Simulation summary

Task: estimate the DFT (PBEsol) result for KSrSb in P63/mmc.
Answer: single-crystal elastic constant C13 12.96 GPa, single-crystal elastic constant C33 43.77 GPa, single-crystal elastic constant C44 20.65 GPa, Poisson's ratio (Hill) 0.232, polycrystalline longitudinal sound velocity 3.540 km s⁻¹ and polycrystalline transverse sound velocity 2.092 km s⁻¹

When Li (bcc, Im-3m) is measured, the longitudinal speed of sound is 6030 m/s (293 K). When Li (cubic, Im-3m) is measured, the Poisson's ratio is 0.3734 (298 K) and the transverse speed of sound is 2.706 km/s (0 K).
Task: estimate the DFT (PBEsol) result for Li in I4/mmm.
Answer: single-crystal elastic constant C13 12.31 GPa, single-crystal elastic constant C33 16.44 GPa, single-crystal elastic constant C44 11.32 GPa, Poisson's ratio (Hill) 0.318, polycrystalline longitudinal sound velocity 6.104 km s⁻¹ and polycrystalline transverse sound velocity 3.153 km s⁻¹

Task: estimate the DFT (PBEsol) result for UAgSb2 in P4/nmm.
Answer: single-crystal elastic constant C13 60.62 GPa, single-crystal elastic constant C33 111.4 GPa, single-crystal elastic constant C44 48.68 GPa, largest atomic spin magnetic moment 2.219 μ_B, Poisson's ratio (Hill) 0.293 and polycrystalline longitudinal sound velocity 3.673 km s⁻¹

Q: What does HSE06 hybrid DFT give for CaCu2Ga in R-3m (cell parameters taken from CaCu2Al)?
A: The single-crystal elastic constant C13 is 14.03 GPa, the single-crystal elastic constant C33 is 75.30 GPa, the single-crystal elastic constant C44 is 15.60 GPa, the Poisson's ratio (Hill) is 0.259, the polycrystalline longitudinal sound velocity is 4.327 km s⁻¹ and the polycrystalline transverse sound velocity is 2.469 km s⁻¹.

Q: What does HSE12+SOC give for LiMg2AlSe4 in I-4?
A: The single-crystal elastic constant C13 is 37.38 GPa, the single-crystal elastic constant C33 is 61.05 GPa, the single-crystal elastic constant C44 is 25.87 GPa, the Poisson's ratio (Hill) is 0.316, the polycrystalline longitudinal sound velocity is 4.607 km s⁻¹ and the polycrystalline transverse sound velocity is 2.388 km s⁻¹.

Task: estimate the r2SCAN meta-GGA result for Sr2PdAl in R3m.
Answer: single-crystal elastic constant C13 12.42 GPa, single-crystal elastic constant C33 30.06 GPa, single-crystal elastic constant C44 4.70 GPa, Poisson's ratio (Hill) 0.371, polycrystalline longitudinal sound velocity 2.983 km s⁻¹ and polycrystalline transverse sound velocity 1.352 km s⁻¹

Q: What does HSEsol give for Pd2AgSn in P4/mmm (cell parameters taken from Pd2CuSn)?
A: The single-crystal elastic constant C13 is 214.7 GPa, the single-crystal elastic constant C33 is 288.0 GPa, the single-crystal elastic constant C44 is 93.52 GPa, the Poisson's ratio (Hill) is 0.372, the polycrystalline longitudinal sound velocity is 5.158 km s⁻¹ and the polycrystalline transverse sound velocity is 2.329 km s⁻¹.

Task: estimate the r2SCAN meta-GGA result for Zn2SbNi3O8 in R-3m (remark: not the ground state).
Answer: single-crystal elastic constant C13 117.7 GPa, single-crystal elastic constant C33 318.3 GPa, single-crystal elastic constant C44 69.02 GPa, largest atomic spin magnetic moment 1.447 μ_B, Poisson's ratio (Hill) 0.328 and polycrystalline longitudinal sound velocity 6.609 km s⁻¹

Task: estimate the DFT (PBEsol) result for CdB2O4 in I4/m.
Answer: single-crystal elastic constant C13 -3.38 GPa, single-crystal elastic constant C33 381.2 GPa, single-crystal elastic constant C44 23.94 GPa, Poisson's ratio (Hill) 0.172, polycrystalline longitudinal sound velocity 4.885 km s⁻¹ and polycrystalline transverse sound velocity 3.075 km s⁻¹

Task: estimate the GFN1-xTB (tight binding) result for B4P3As in I-42m.
Answer: single-crystal elastic constant C13 89.61 GPa, single-crystal elastic constant C33 296.4 GPa, single-crystal elastic constant C44 156.7 GPa, Poisson's ratio (Hill) 0.173, theoretical Vickers hardness (H_v, empirical model) 20.06 GPa and polycrystalline longitudinal sound velocity 9.689 km s⁻¹

Q: What does DFT (PBEsol) give for MnCo2Pt9 in P4/mmm?
A: The single-crystal elastic constant C13 is 208.0 GPa, the single-crystal elastic constant C33 is 360.9 GPa, the single-crystal elastic constant C44 is 132.5 GPa, the largest atomic spin magnetic moment is 3.732 μ_B, the Poisson's ratio (Hill) is 0.320 and the polycrystalline longitudinal sound velocity is 4.616 km s⁻¹.

Task: estimate the r2SCAN meta-GGA result for TiS in P63/mmc.
Answer: single-crystal elastic constant C13 104.4 GPa, single-crystal elastic constant C33 306.0 GPa, single-crystal elastic constant C44 165.2 GPa, Poisson's ratio (Hill) 0.241, polycrystalline longitudinal sound velocity 7.708 km s⁻¹ and polycrystalline transverse sound velocity 4.503 km s⁻¹

Q: What does DFT (PBEsol) give for Ag3VSSe3 in R3m?
A: The single-crystal elastic constant C13 is 22.89 GPa, the single-crystal elastic constant C33 is 40.84 GPa, the single-crystal elastic constant C44 is 14.69 GPa, the Poisson's ratio (Hill) is 0.326, the polycrystalline longitudinal sound velocity is 2.868 km s⁻¹ and the polycrystalline transverse sound velocity is 1.457 km s⁻¹.

Task: estimate the DFT (PBEsol) result for CsKZn2P2 in P-3m1.
Answer: single-crystal elastic constant C13 10.46 GPa, single-crystal elastic constant C33 56.56 GPa, single-crystal elastic constant C44 17.23 GPa, Poisson's ratio (Hill) 0.218, polycrystalline longitudinal sound velocity 4.396 km s⁻¹ and polycrystalline transverse sound velocity 2.639 km s⁻¹

Q: What does HSE06 hybrid DFT give for TiAl3-type Pd3In in I4/mmm?
A: The single-crystal elastic constant C13 is 144.2 GPa, the single-crystal elastic constant C33 is 178.7 GPa, the single-crystal elastic constant C44 is 80.87 GPa, the Poisson's ratio (Hill) is 0.362, the polycrystalline longitudinal sound velocity is 4.375 km s⁻¹ and the polycrystalline transverse sound velocity is 2.033 km s⁻¹.

Task: estimate the DFT-LDA result for KScTe2 in R-3m.
Answer: single-crystal elastic constant C13 23.95 GPa, single-crystal elastic constant C33 61.80 GPa, single-crystal elastic constant C44 26.31 GPa, Poisson's ratio (Hill) 0.250, polycrystalline longitudinal sound velocity 3.824 km s⁻¹ and polycrystalline transverse sound velocity 2.209 km s⁻¹

Q: What does DFT (PBEsol) give for Sr2LiO2I in R-3m?
A: The single-crystal elastic constant C13 is 27.28 GPa, the single-crystal elastic constant C33 is 84.38 GPa, the single-crystal elastic constant C44 is 12.66 GPa, the Poisson's ratio (Hill) is 0.329, the polycrystalline longitudinal sound velocity is 4.248 km s⁻¹ and the polycrystalline transverse sound velocity is 2.147 km s⁻¹.

Q: What does HSE06 hybrid DFT give for Sr2CdZnO2Se2 in P3m1?
A: The single-crystal elastic constant C13 is 37.50 GPa, the single-crystal elastic constant C33 is 81.17 GPa, the single-crystal elastic constant C44 is 26.87 GPa, the Poisson's ratio (Hill) is 0.296, the polycrystalline longitudinal sound velocity is 4.276 km s⁻¹ and the polycrystalline transverse sound velocity is 2.302 km s⁻¹.

Task: estimate the DFT (PBEsol) result for CuBiO2 in P63/mmc.
Answer: single-crystal elastic constant C13 97.60 GPa, single-crystal elastic constant C33 202.4 GPa, single-crystal elastic constant C44 7.49 GPa, median ħω of optical transitions 4.587 eV and Poisson's ratio (Hill) 0.418

Task: estimate the vdW-DF-C09 result for CsRbPdSi2 in P3m1.
Answer: single-crystal elastic constant C13 2.53 GPa, single-crystal elastic constant C33 157.4 GPa, single-crystal elastic constant C44 0.81 GPa and Poisson's ratio (Hill) 0.350

Task: estimate the r2SCAN meta-GGA result for SrPbTeO6 in P312.
Answer: single-crystal elastic constant C13 50.84 GPa, single-crystal elastic constant C33 92.86 GPa, single-crystal elastic constant C44 39.33 GPa, Poisson's ratio (Hill) 0.302, polycrystalline longitudinal sound velocity 4.825 km s⁻¹ and polycrystalline transverse sound velocity 2.568 km s⁻¹

Q: What does DFT (PBEsol) give for Ag2UF8 in I4/mmm?
A: The single-crystal elastic constant C13 is 36.89 GPa, the single-crystal elastic constant C33 is 92.58 GPa, the single-crystal elastic constant C44 is 5.96 GPa, the Poisson's ratio (Hill) is 0.424, the polycrystalline longitudinal sound velocity is 2.665 km s⁻¹ and the polycrystalline transverse sound velocity is 0.969 km s⁻¹.

Q: What does r2SCAN meta-GGA give for Co3Ru4Cu5 in P3m1?
A: The single-crystal elastic constant C13 is 112.5 GPa, the single-crystal elastic constant C33 is 344.1 GPa, the single-crystal elastic constant C44 is 70.32 GPa, the largest atomic spin magnetic moment is 1.966 μ_B, the Poisson's ratio (Hill) is 0.299 and the polycrystalline longitudinal sound velocity is 5.766 km s⁻¹.

Q: What does DFT-LDA give for Sc2TeS in P4/mmm?
A: The single-crystal elastic constant C13 is 21.83 GPa, the single-crystal elastic constant C33 is 231.8 GPa, the single-crystal elastic constant C44 is 19.45 GPa, the Poisson's ratio (Hill) is 0.300, the polycrystalline longitudinal sound velocity is 5.358 km s⁻¹ and the polycrystalline transverse sound velocity is 2.864 km s⁻¹.

Task: estimate the r2SCAN meta-GGA result for CdGeTeO6 in P312.
Answer: single-crystal elastic constant C13 75.90 GPa, single-crystal elastic constant C33 152.6 GPa, single-crystal elastic constant C44 43.21 GPa, Poisson's ratio (Hill) 0.307, polycrystalline longitudinal sound velocity 5.931 km s⁻¹ and polycrystalline transverse sound velocity 3.127 km s⁻¹

Q: What does DFT (PBEsol) give for KLi2LaBi2 in P-3m1?
A: The single-crystal elastic constant C13 is 12.93 GPa, the single-crystal elastic constant C33 is 26.21 GPa, the single-crystal elastic constant C44 is 17.01 GPa, the Poisson's ratio (Hill) is 0.166, the polycrystalline longitudinal sound velocity is 2.925 km s⁻¹ and the polycrystalline transverse sound velocity is 1.852 km s⁻¹.

Task: estimate the r2SCAN meta-GGA result for MgYAg2 in P4/mmm.
Answer: single-crystal elastic constant C13 59.21 GPa, single-crystal elastic constant C33 101.8 GPa, single-crystal elastic constant C44 31.07 GPa, Poisson's ratio (Hill) 0.332, polycrystalline longitudinal sound velocity 3.946 km s⁻¹ and polycrystalline transverse sound velocity 1.977 km s⁻¹

Q: What does DFT (PBEsol) give for BaSrIn2 in R3m?
A: The single-crystal elastic constant C13 is 12.90 GPa, the single-crystal elastic constant C33 is 18.97 GPa, the single-crystal elastic constant C44 is 18.02 GPa, the Poisson's ratio (Hill) is 0.235, the polycrystalline longitudinal sound velocity is 2.661 km s⁻¹ and the polycrystalline transverse sound velocity is 1.566 km s⁻¹.

Q: What does DFT (PBEsol) give for CoCu5Ni2 in I4/mmm?
A: The single-crystal elastic constant C13 is 169.8 GPa, the single-crystal elastic constant C33 is 231.9 GPa, the single-crystal elastic constant C44 is 117.5 GPa, the largest atomic spin magnetic moment is 1.404 μ_B, the Poisson's ratio (Hill) is 0.339 and the polycrystalline longitudinal sound velocity is 5.454 km s⁻¹.

Q: What does DFT (PBEsol) give for Li2Lu2Pd2SnSi in R3m?
A: The single-crystal elastic constant C13 is 52.45 GPa, the single-crystal elastic constant C33 is 207.0 GPa, the single-crystal elastic constant C44 is 40.91 GPa, the Poisson's ratio (Hill) is 0.290, the polycrystalline longitudinal sound velocity is 4.337 km s⁻¹ and the polycrystalline transverse sound velocity is 2.358 km s⁻¹.

Task: estimate the DFT (PBEsol) result for Pt4Ni4Ga in I4/mmm.
Answer: single-crystal elastic constant C13 201.2 GPa, single-crystal elastic constant C33 324.6 GPa, single-crystal elastic constant C44 128.6 GPa, largest atomic spin magnetic moment 0.253 μ_B, Poisson's ratio (Hill) 0.332 and polycrystalline longitudinal sound velocity 4.843 km s⁻¹

Measurements on MgB2 (P6/mmm) find a Poisson's ratio of 0.183 (ceramic, resonant ultrasound spectroscopy).
Q: What does DFT (PBEsol) give for AlB2-type MgB2 in P6/mmm?
A: The single-crystal elastic constant C13 is 33.28 GPa, the single-crystal elastic constant C33 is 270.4 GPa, the single-crystal elastic constant C44 is 77.44 GPa, the Poisson's ratio (Hill) is 0.175, the polycrystalline longitudinal sound velocity is 10.90 km s⁻¹ and the polycrystalline transverse sound velocity is 6.840 km s⁻¹.